{"formula": "Cs2Ca4SiAs2", "sg": "P-3m1", "xc": "r²SCAN", "formation enthalpy [eV atom⁻¹]": -0.81}
{"formula": "LiMg3Zr4N8", "sg": "P-4m2", "xc": "r²SCAN", "formation enthalpy [eV atom⁻¹]": -1.47}
{"formula": "Mg₉Bi₂O₉", "sg": "Cmme", "xc": "r²SCAN", "formation enthalpy [eV atom⁻¹]": -2.58}
{"formula": "TlAs", "sg": "P3̄m1", "xc": "r²SCAN+rVV10", "formation enthalpy [eV atom⁻¹]": 0.03}
{"formula": "MoBiO₄Cl", "sg": "P2₁/m", "xc": "r²SCAN+D4", "formation enthalpy [eV atom⁻¹]": -1.76}
{"formula": "Al₂RhZr", "sg": "Cmcm", "xc": "r²SCAN", "formation enthalpy [eV atom⁻¹]": -0.85}
{"formula": "Al₅Ti₃", "sg": "C2/m", "xc": "r²SCAN", "formation enthalpy [eV atom⁻¹]": -0.43}
{"formula": "HgZn₂Se₃HCl", "sg": "P2₁/m", "xc": "HSE06+D3", "formation enthalpy [eV atom⁻¹]": -0.61}
{"formula": "HgLiBO₃", "sg": "C2/c", "xc": "r²SCAN", "formation enthalpy [eV atom⁻¹]": -1.80}
{"formula": "BeBaO₂", "sg": "Cmce", "xc": "r²SCAN", "formation enthalpy [eV atom⁻¹]": -2.92}
{"formula": "CrB-type NiHf", "xc": "r²SCAN", "formation enthalpy [eV atom⁻¹]": -0.50, "lab value": "formation enthalpy = -96.6 kJ/mol (298 K, direct synthesis calorimetry)"}
{"formula": "PdSr₂O₃", "sg": "Immm", "xc": "r²SCAN", "formation enthalpy [eV atom⁻¹]": -2.28}
{"formula": "Ga₂Mo₂C", "sg": "P6₃/mmc", "xc": "r²SCAN", "formation enthalpy [eV atom⁻¹]": -0.15}
{"formula": "CsBaIr4As4", "sg": "P4/mmm", "xc": "r²SCAN", "formation enthalpy [eV atom⁻¹]": -0.65}
{"formula": "GaNi₂Sb", "sg": "Cmcm", "xc": "r²SCAN", "formation enthalpy [eV atom⁻¹]": -0.28}
{"formula": "InCuS₂", "sg": "P1", "xc": "PBE0", "formation enthalpy [eV atom⁻¹]": -0.63, "lab value": "InCuS2 (I-42d): formation enthalpy = -222 kJ/mol, or -0.574 eV per atom (give or take 0.034, from 902 to 1,110 K, by Knudsen-cell mass spectrometry)"}
{"formula": "BeAl6As4Se4", "sg": "F-43m", "xc": "r²SCAN+rVV10", "formation enthalpy [eV atom⁻¹]": -0.77}
{"formula": "Ti₆Sc₃C₈", "sg": "P3̄1m", "xc": "r²SCAN", "formation enthalpy [eV atom⁻¹]": -0.83}
{"formula": "CrNdB₄", "sg": "Pbam", "xc": "r²SCAN", "formation enthalpy [eV atom⁻¹]": -0.57}
{"formula": "Ti₉CsB₁₂Sb₆", "sg": "P3̄1m", "xc": "r²SCAN", "formation enthalpy [eV atom⁻¹]": -0.81}
{"formula": "MnCs₂Se₂", "sg": "Pccm", "xc": "r²SCAN+rVV10", "formation enthalpy [eV atom⁻¹]": -1.25}
{"formula": "Sn₂Cd₂As₃P", "sg": "C2", "xc": "r²SCAN+rVV10", "formation enthalpy [eV atom⁻¹]": -0.17}
{"formula": "Na₂CaAl₂SiO₁₂P₂", "sg": "I4₁/acd", "xc": "r²SCAN", "formation enthalpy [eV atom⁻¹]": -2.89}
{"formula": "WScBa₂O₆", "sg": "Fm3̄m", "xc": "r²SCAN", "formation enthalpy [eV atom⁻¹]": -3.15}